| formula | symmetry | method | remark | result | experimental value |
|---|---|---|---|---|---|
| Mo32O47 | C2 | r²SCAN+U | - | largest atomic magnetic moment 1.70 Bohr magnetons; μ_0M_s 0.00 T; lowest energy among non-FM spin configurations, referenced to FM -215 meV per magnetic atom | - |
| Ca12CuMg5Ir6O36 | P-1 | r2SCAN | the magnetic order is undecided | largest atomic magnetic moment 1.13 Bohr magnetons; μ_0M_s 0.09 T | - |
| Sc5Ni3 | P4/ncc | r2SCAN | the magnetic order is undecided | largest atomic magnetic moment 0.11 Bohr magnetons; μ_0M_s 0.03 T; magnitude of the spin polarization at the Fermi level 2 %; lowest energy among non-FM spin configurations, referenced to FM 3 meV per magnetic atom | - |
| CsBa6ScRu4O18 | P3m1 | r²SCAN+rVV10 | - | largest atomic magnetic moment 1.47 Bohr magnetons; μ_0M_s 0.00 T; lowest energy among non-FM spin configurations, referenced to FM -76.5 meV per magnetic atom | - |
| Mn2Fe2Rh5Hg3 | Pmm2 | r2SCAN | the magnetic order is undecided | largest atomic magnetic moment 3.92 Bohr magnetons; μ_0M_s 1.10 T; magnitude of the spin polarization at the Fermi level 41 %; lowest energy among non-FM spin configurations, referenced to FM 2 meV per magnetic atom | - |
| Sr3GeO | R-3 | r2SCAN | the magnetic order is undecided | largest atomic magnetic moment 0.11 Bohr magnetons; μ_0M_s 0.00 T; magnitude of the spin polarization at the Fermi level 94 % | - |
| LiCrTe2 | R-3m | r²SCAN+rVV10 | - | largest atomic magnetic moment 3.20 Bohr magnetons; μ_0M_s 0.00 T; lowest energy among non-FM spin configurations, referenced to FM -6 meV per magnetic atom | LiCrTe2 (P-3m1): ordered moment = 3.09 μB (for Cr, 1.8 K, neutron powder diffraction) |
| NiRh2S4 | Fd-3m | r2SCAN | the magnetic order is undecided | largest atomic magnetic moment 0.62 Bohr magnetons; μ_0M_s 0.00 T; magnitude of the spin polarization at the Fermi level 0.00 %; lowest energy among non-FM spin configurations, referenced to FM -7 meV per magnetic atom | - |
| Gd15MgTi15SiO48 | P1 | r²SCAN+U | - | largest atomic magnetic moment 6.84 Bohr magnetons; μ_0M_s 1.12 T; lowest energy among non-FM spin configurations, referenced to FM -24 meV per magnetic atom | - |
| Sr19In13 | P4/m | r2SCAN | the magnetic order is undecided | largest atomic magnetic moment 0.27 Bohr magnetons; μ_0M_s 0.01 T; magnitude of the spin polarization at the Fermi level 28 %; lowest energy among non-FM spin configurations, referenced to FM 0.0 meV per magnetic atom | - |
| Ni3Be2 | P4/mmm | r2SCAN | the magnetic order is undecided | largest atomic magnetic moment 0.84 Bohr magnetons; μ_0M_s 0.17 T; magnitude of the spin polarization at the Fermi level 35 %; lowest energy among non-FM spin configurations, referenced to FM 0.0 meV per magnetic atom | - |
| Ca3GdAgPd11O16 | Cm | r2SCAN | the magnetic order is undecided | largest atomic magnetic moment 6.90 Bohr magnetons; μ_0M_s 0.21 T; lowest energy among non-FM spin configurations, referenced to FM -4 meV per magnetic atom | - |
| Sc2MgCo2 | P4/mbm | r2SCAN | - | largest atomic magnetic moment 1.40 Bohr magnetons; μ_0M_s 0.22 T; magnitude of the spin polarization at the Fermi level 12 %; lowest energy among non-FM spin configurations, referenced to FM 11 meV per magnetic atom | - |
| Gd2Mo3O12 | P213 | r2SCAN | the magnetic order is undecided | largest atomic magnetic moment 6.86 Bohr magnetons; μ_0M_s 0.00 T; lowest energy among non-FM spin configurations, referenced to FM 0.0 meV per magnetic atom | - |
| Ti2Nb21S43 | R3 | r²SCAN+rVV10 | the magnetic order is undecided | largest atomic magnetic moment 0.12 Bohr magnetons; μ_0M_s 0.00 T; magnitude of the spin polarization at the Fermi level 4 %; lowest energy among non-FM spin configurations, referenced to FM 1 meV per magnetic atom | - |
| Ca4Ni4MnO3(PO4)(P2O7)3 | P1 | r²SCAN+U | the magnetic order is undecided | largest atomic magnetic moment 1.75 Bohr magnetons; μ_0M_s 0.05 T; lowest energy among non-FM spin configurations, referenced to FM -22.7 meV per magnetic atom | - |